With PBEsol, we obtain for CaCd7O8 (P3m1) a polycrystalline shear modulus in the Voigt-Reuss-Hill approximation of 15.73 GPa, a Hill Young's modulus E_H of 44.72 GPa, a C11 of 135.7 GPa, a C12 of 102.8 GPa and a C13 of 88.63 GPa.

With PET-MAD-S 1.6 (machine-learned potential), we obtain for In₃PAs₂ (Imm2, No. 44) a polycrystalline shear modulus in the Voigt-Reuss-Hill approximation of 25.71 GPa, a Hill Young's modulus E_H of 67.29 GPa, a Poisson's ratio (Voigt–Reuss–Hill average) of 0.308, a theoretical Vickers hardness (H_v, empirical model) of 3.883 GPa, a speed of sound (longitudinal, polycrystalline) of 4.189 km s⁻¹ and an aggregate shear-wave velocity V_S of 2.205 km s⁻¹.

With PBEsol, we obtain for YInCu2Te4 (P2/m) a polycrystalline shear modulus in the Voigt-Reuss-Hill approximation of 19.57 GPa, a Hill Young's modulus E_H of 50.88 GPa, a Poisson's ratio (Voigt–Reuss–Hill average) of 0.300, a speed of sound (longitudinal, polycrystalline) of 3.242 km s⁻¹, an aggregate shear-wave velocity V_S of 1.734 km s⁻¹ and a θ_D from elastic constants of 192.6 K.

Calculations on La₂SeF₂Cl₂ (R-3m, No. 166) with PET-MAD-S 1.6+D3(BJ) (machine-learned potential) yield a polycrystalline shear modulus in the Voigt-Reuss-Hill approximation of 25.56 GPa, a Hill Young's modulus E_H of 65.20 GPa, a C11 of 127.3 GPa, a C12 of 61.91 GPa, a C13 of 21.07 GPa and a C33 of 46.82 GPa.

With PBEsol, we obtain for BNbO₄ (F-43m, No. 216) a polycrystalline shear modulus in the Voigt-Reuss-Hill approximation of 34.88 GPa, a Hill Young's modulus E_H of 96.23 GPa, a C11 of 165.2 GPa, a C12 of 117.1 GPa and a C44 of 44.71 GPa.

Calculations on ScNiAl (P6₃/mmc, No. 194) with PET-OMat-S (machine-learned potential) yield a polycrystalline shear modulus in the Voigt-Reuss-Hill approximation of 41.31 GPa, a Hill Young's modulus E_H of 109.1 GPa, a Poisson's ratio (Voigt–Reuss–Hill average) of 0.321, a speed of sound (longitudinal, polycrystalline) of 5.893 km s⁻¹, an aggregate shear-wave velocity V_S of 3.027 km s⁻¹ and a θ_D from elastic constants of 400.2 K.

Calculations on Hf3Se5Te (R3) with PET-OMat-S+D3(BJ) (machine-learned potential) yield a polycrystalline shear modulus in the Voigt-Reuss-Hill approximation of 26.15 GPa, a Hill Young's modulus E_H of 61.93 GPa, a C11 of 108.3 GPa, a C12 of 19.17 GPa, a C13 of 8.44 GPa and a C33 of 40.46 GPa.

Calculations on Hg₂Mg₄SeTe₅ (P3m1, No. 156) with MACE-MPA-0 (machine-learned potential) yield a polycrystalline shear modulus in the Voigt-Reuss-Hill approximation of 13.04 GPa, a Hill Young's modulus E_H of 34.68 GPa, a C11 of 53.42 GPa, a C12 of 29.21 GPa, a C13 of 20.72 GPa and a C33 of 58.01 GPa.

Calculations on NaLiBF₅ (C2/c, No. 15) with PET-MAD-S 1.6 (machine-learned potential) yield a polycrystalline shear modulus in the Voigt-Reuss-Hill approximation of 20.33 GPa, a Hill Young's modulus E_H of 50.77 GPa, a maximum phonon frequency at Γ (simulation cell) of 1072 1/cm, a Poisson's ratio (Voigt–Reuss–Hill average) of 0.249, a speed of sound (longitudinal, polycrystalline) of 4.927 km s⁻¹ and an aggregate shear-wave velocity V_S of 2.849 km s⁻¹.

With PBEsol, we obtain for CdHgZn₂Se₄ (R3m, No. 160) a polycrystalline shear modulus in the Voigt-Reuss-Hill approximation of 19.41 GPa, a Hill Young's modulus E_H of 52.24 GPa, a C11 of 84.33 GPa, a C12 of 41.34 GPa, a C13 of 39.33 GPa and a C33 of 101.1 GPa.

With GFN1-xTB (tight binding), we obtain for Al4P3As (P-4m2) a polycrystalline shear modulus in the Voigt-Reuss-Hill approximation of 35.47 GPa, a Hill Young's modulus E_H of 90.94 GPa, a C11 of 124.9 GPa, a C12 of 29.96 GPa, a C13 of 53.96 GPa and a C33 of 100.3 GPa.

With PET-MAD-S 1.6 (machine-learned potential), we obtain for BaPbTe₂ (R3m, No. 160) a polycrystalline shear modulus in the Voigt-Reuss-Hill approximation of 17.91 GPa, a Hill Young's modulus E_H of 45.61 GPa, a C11 of 50.43 GPa, a C12 of 21.07 GPa, a C13 of 24.45 GPa and a C33 of 63.13 GPa.

With PBEsol, we obtain for Rb₂SeCl₆ (Fm-3m, No. 225) a polycrystalline shear modulus in the Voigt-Reuss-Hill approximation of 7.72 GPa, a Hill Young's modulus E_H of 19.54 GPa, a C11 of 21.78 GPa, a C12 of 9.87 GPa and a C44 of 9.19 GPa.

Calculations on KInS (Pnma, No. 62) with PET-OMAD-S (machine-learned potential) yield a polycrystalline shear modulus in the Voigt-Reuss-Hill approximation of 13.81 GPa, a Hill Young's modulus E_H of 35.89 GPa, a Poisson's ratio (Voigt–Reuss–Hill average) of 0.299, a speed of sound (longitudinal, polycrystalline) of 3.551 km s⁻¹, an aggregate shear-wave velocity V_S of 1.902 km s⁻¹ and a θ_D from elastic constants of 210.9 K.

With PBEsol, we obtain for Cd₃HgS₃Te (R3m, No. 160) a polycrystalline shear modulus in the Voigt-Reuss-Hill approximation of 15.62 GPa, a Hill Young's modulus E_H of 42.77 GPa, a C11 of 80.15 GPa, a C12 of 44.34 GPa and a C13 of 39.36 GPa.

Calculations on Sc2AsPSe8 (C2) with rVV10 yield a polycrystalline shear modulus in the Voigt-Reuss-Hill approximation of 15.61 GPa, a Hill Young's modulus E_H of 40.27 GPa, a Poisson's ratio (Voigt–Reuss–Hill average) of 0.290, a speed of sound (longitudinal, polycrystalline) of 3.462 km s⁻¹ and an aggregate shear-wave velocity V_S of 1.884 km s⁻¹.

Calculations on Ta2SiP3 (P-4m2) with MACE-MPA-0 (machine-learned potential) yield a polycrystalline shear modulus in the Voigt-Reuss-Hill approximation of 81.87 GPa, a Hill Young's modulus E_H of 209.8 GPa, a C11 of 238.5 GPa, a C12 of 114.0 GPa, a C13 of 111.0 GPa and a C33 of 296.8 GPa.

With PBEsol, we obtain for BeZn3SeTeS2 (Pmm2) a polycrystalline shear modulus in the Voigt-Reuss-Hill approximation of 33.60 GPa, a Hill Young's modulus E_H of 86.59 GPa, a maximum phonon frequency at Γ (simulation cell) of 507.3 1/cm, an E_mix (ref. BeZn₃SeTe₃ and BeZn₃SeS₃, both Pmm2) of 34.65 meV per atom, a Poisson's ratio (Voigt–Reuss–Hill average) of 0.288 and a speed of sound (longitudinal, polycrystalline) of 4.842 km s⁻¹.

With PBEsol, we obtain for CsRbTe (F-43m, No. 216) a polycrystalline shear modulus in the Voigt-Reuss-Hill approximation of 4.67 GPa, a Hill Young's modulus E_H of 12.38 GPa, a C11 of 19.33 GPa, a C12 of 8.24 GPa and a C44 of 4.16 GPa.

With GFN1-xTB (tight binding), we obtain for Nb₈Hf (I4/mmm, No. 139) a polycrystalline shear modulus in the Voigt-Reuss-Hill approximation of 35.35 GPa, a Hill Young's modulus E_H of 93.78 GPa, a C11 of 127.7 GPa, a C12 of 71.45 GPa, a C13 of 70.94 GPa and a C33 of 129.2 GPa.

With rVV10, we obtain for ZrSn₃SSe₇ (P3m1, No. 156) a polycrystalline shear modulus in the Voigt-Reuss-Hill approximation of 18.32 GPa, a Hill Young's modulus E_H of 46.76 GPa, a C11 of 98.57 GPa, a C12 of 27.65 GPa and a C13 of 17.18 GPa.

Calculations on SrCaAgAs (F-43m, No. 216) with PET-OMAD-S (machine-learned potential) yield a polycrystalline shear modulus in the Voigt-Reuss-Hill approximation of 25.70 GPa, a Hill Young's modulus E_H of 64.19 GPa, a C11 of 89.35 GPa, a C12 of 19.21 GPa, a C44 of 20.84 GPa and a Poisson's ratio (Voigt–Reuss–Hill average) of 0.249.

Calculations on LiMgGaO₃ (Imm2, No. 44) with PET-OMat-S (machine-learned potential) yield a polycrystalline shear modulus in the Voigt-Reuss-Hill approximation of 95.87 GPa, a Hill Young's modulus E_H of 230.9 GPa, a Poisson's ratio (Voigt–Reuss–Hill average) of 0.204, a speed of sound (longitudinal, polycrystalline) of 7.592 km s⁻¹, an aggregate shear-wave velocity V_S of 4.629 km s⁻¹ and a θ_D from elastic constants of 726.0 K.

With SevenNet-0 (machine-learned potential), we obtain for K₂VMnF₆ (Fm-3m, No. 225) a polycrystalline shear modulus in the Voigt-Reuss-Hill approximation of 24.80 GPa, a Hill Young's modulus E_H of 64.81 GPa, a C11 of 98.72 GPa, a C12 of 34.45 GPa, a C44 of 20.84 GPa and a Poisson's ratio (Voigt–Reuss–Hill average) of 0.307.

Calculations on NaLi₂P (Fm-3m, No. 225) with PET-OMat-S (machine-learned potential) yield a polycrystalline shear modulus in the Voigt-Reuss-Hill approximation of 26.56 GPa, a Hill Young's modulus E_H of 65.07 GPa, a C11 of 69.59 GPa, a C12 of 24.40 GPa, a C44 of 29.58 GPa and a Poisson's ratio (Voigt–Reuss–Hill average) of 0.225.

With PET-MAD-S 1.6 (machine-learned potential), we obtain for PtCdAgZn (P4mm) a polycrystalline shear modulus in the Voigt-Reuss-Hill approximation of 26.53 GPa, a Hill Young's modulus E_H of 72.85 GPa, a C11 of 144.6 GPa, a C12 of 65.06 GPa, a C13 of 87.25 GPa and a C33 of 99.37 GPa.

Calculations on B20 CoSi (P213) with r2SCAN yield a polycrystalline shear modulus in the Voigt-Reuss-Hill approximation of 133.1 GPa, a Hill Young's modulus E_H of 338.0 GPa, a C11 of 417.0 GPa, a C12 of 157.9 GPa, a C44 of 135.6 GPa and a Poisson's ratio (Voigt–Reuss–Hill average) of 0.269. In the lab, CoSi (P213) shows a C11 of 345.3 GPa (single crystal, 300 K), a C12 of 133.2 GPa (single crystal, 6.5 K, sound velocities) and a C44 of 115.9 GPa (single crystal, 300 K).

Calculations on Sr₂PdCuAs₂ (P-6m2, No. 187) with PET-MAD-S 1.6 (machine-learned potential) yield a polycrystalline shear modulus in the Voigt-Reuss-Hill approximation of 34.73 GPa, a Hill Young's modulus E_H of 88.29 GPa, a C11 of 130.2 GPa, a C12 of 60.81 GPa, a C13 of 31.96 GPa and a C33 of 88.88 GPa.

Calculations on CdAlBiS (R3m, No. 160) with PBEsol yield a polycrystalline shear modulus in the Voigt-Reuss-Hill approximation of 19.00 GPa, a Hill Young's modulus E_H of 50.36 GPa, a C11 of 78.05 GPa, a C12 of 35.22 GPa, a C13 of 29.39 GPa and a C33 of 88.00 GPa.

With SevenNet-l3i5 (machine-learned potential), we obtain for Cs₆OTe₂ (Fm-3m, No. 225) a polycrystalline shear modulus in the Voigt-Reuss-Hill approximation of 6.37 GPa, a Hill Young's modulus E_H of 16.54 GPa, a C11 of 21.88 GPa, a C12 of 9.58 GPa, a C44 of 6.51 GPa and a Poisson's ratio (Voigt–Reuss–Hill average) of 0.299.

Calculations on InGaAlBAs₃N (P1, No. 1) with r2SCAN yield a polycrystalline shear modulus in the Voigt-Reuss-Hill approximation of 54.40 GPa, a Hill Young's modulus E_H of 137.0 GPa, a maximum phonon frequency at Γ (simulation cell) of 814.2 1/cm, an E_mix (ref. InGaAlBAs₄ and InGaAlBN₄, both I-4) of 116.9 meV per atom, a Poisson's ratio (Voigt–Reuss–Hill average) of 0.259 and a speed of sound (longitudinal, polycrystalline) of 5.625 km s⁻¹.

With PET-OMat-S (machine-learned potential), we obtain for Sr₂BN₂Cl (R-3m, No. 166) a polycrystalline shear modulus in the Voigt-Reuss-Hill approximation of 17.02 GPa, a Hill Young's modulus E_H of 45.33 GPa, a C11 of 79.35 GPa, a C12 of 31.20 GPa, a C13 of 27.65 GPa and a C33 of 73.19 GPa.